Simulation summary

Ba2Sr3Sb4 (P21/c) was studied in r2SCAN+rVV10, where its shear elastic modulus equals 21.5 GPa, its Young's modulus equals 53.4 GPa, its Poisson ratio equals 0.24, its ρ equals 5.11 g/cm3, its B equals 34.2 GPa and its universal anisotropy index A^U equals 0.18. Within r2SCAN, CaLaRh₂In₄ (Amm2) is found to have a shear elastic modulus of 29.3 GPa, a Young's modulus of 78.1 GPa, a Poisson ratio of 0.33, a ρ of 7.72 g/cm3, a B of 77.4 GPa and a universal anisotropy index A^U of 1.6. Y₂AlSi (Pmc2₁) was studied in r2SCAN, where its shear elastic modulus equals 58.1 GPa, its Young's modulus equals 140 GPa, its Poisson ratio equals 0.21, its ρ equals 4.12 g/cm3, its B equals 79.5 GPa and its universal anisotropy index A^U equals 0.19. Within r2SCAN+U+rVV10, CuCoF₆ (C2/m) is found to have a shear elastic modulus of 38.5 GPa, a Young's modulus of 95.3 GPa, a Poisson ratio of 0.24, a ρ of 4.35 g/cm3, a B of 39.5 GPa and a universal anisotropy index A^U of 6.3. Within r2SCAN, Ho3Au3Sb4 (I-43d) is found to have a shear elastic modulus of 43.7 GPa, a Young's modulus of 113 GPa, a Poisson ratio of 0.29, a ρ of 10.9 g/cm3, a B of 89.3 GPa and a universal anisotropy index A^U of 0.01. Within r2SCAN+rVV10, ordered Ba₀.₅Sr₀.₅Sb (P-62m) is found to have a shear elastic modulus of 17.8 GPa, a Young's modulus of 45.5 GPa, a Poisson ratio of 0.28, a ρ of 4.86 g/cm3, a B of 33.7 GPa and a universal anisotropy index A^U of 0.20. Sc₃Mg₃PtSi₂ (P-62m) was studied in r2SCAN, where its shear elastic modulus equals 58.4 GPa, its Young's modulus equals 144 GPa, its Poisson ratio equals 0.23, its ρ equals 4.48 g/cm3, its B equals 89.2 GPa and its universal anisotropy index A^U equals 0.41. TiNb₄Mn₅ (P4/mmm) was studied in r2SCAN, where its shear elastic modulus equals 102 GPa, its Young's modulus equals 265 GPa, its Poisson ratio equals 0.30, its ρ equals 8.25 g/cm3, its B equals 223 GPa and its universal anisotropy index A^U equals 0.87. reidite (ZrSiO₄) (I4₁/a) was studied in r2SCAN, where its shear elastic modulus equals 115 GPa, its Young's modulus equals 298 GPa, its Poisson ratio equals 0.30, its ρ equals 5.15 g/cm3, its B equals 242 GPa and its universal anisotropy index A^U equals 0.26. When ZrSiO4 (I41/a) is measured, the density is 5.16 g/cm³ (reidite, scheelite type). When ZrSiO4 (I41/amd) is measured, the bulk modulus is 224.5 GPa (single crystal, isothermal). When ZrSiO4 (phase not stated) is measured, the shear modulus is 109 GPa (isotropic average) and the Poisson's ratio is 0.25 (298 K). When ZrSiO4 (zircon, I41/amd) is measured, the Young's modulus is 195 GPa (298 K). Ca₃In₂P₄ (Pnnm) was studied in r2SCAN, where its shear elastic modulus equals 36.6 GPa, its Young's modulus equals 89.8 GPa, its Poisson ratio equals 0.23, its ρ equals 3.64 g/cm3, its B equals 53.0 GPa and its universal anisotropy index A^U equals 0.39. C₈H₅LiO₄ (P2₁/c) was studied in r2SCAN+rVV10, where its shear elastic modulus equals 11.9 GPa, its Young's modulus equals 30.6 GPa, its Poisson ratio equals 0.28, its ρ equals 1.72 g/cm3, its B equals 17.3 GPa and its universal anisotropy index A^U equals 9.5. Ti4TaN4 (I4/m) was studied in r2SCAN, where its shear elastic modulus equals 161 GPa, its Young's modulus equals 402 GPa, its Poisson ratio equals 0.25, its ρ equals 7.44 g/cm3, its B equals 269 GPa and its universal anisotropy index A^U equals 0.15. Within r2SCAN, Ti₂CrFeIr₂Al₂ (P-4m2) is found to have a shear elastic modulus of 107 GPa, a Young's modulus of 269 GPa, a Poisson ratio of 0.26, a ρ of 9.60 g/cm3, a B of 185 GPa and a universal anisotropy index A^U of 0.48. La₄PdGa₃ (Pmm2) was studied in r2SCAN, where its shear elastic modulus equals 17.7 GPa, its Young's modulus equals 47.7 GPa, its Poisson ratio equals 0.35, its ρ equals 6.63 g/cm3, its B equals 53.4 GPa and its universal anisotropy index A^U equals 0.90. CsV3O6(TeO3)2 (P63) was studied in r2SCAN, where its shear elastic modulus equals 26.4 GPa, its Young's modulus equals 66.6 GPa, its Poisson ratio equals 0.26, its ρ equals 4.68 g/cm3, its B equals 44.3 GPa and its universal anisotropy index A^U equals 0.18. Within r2SCAN, La₄Rh₇Sb₆ (Im-3m) is found to have a shear elastic modulus of 47.4 GPa, a Young's modulus of 125 GPa, a Poisson ratio of 0.32, a ρ of 9.16 g/cm3, a B of 113 GPa and a universal anisotropy index A^U of 0.35.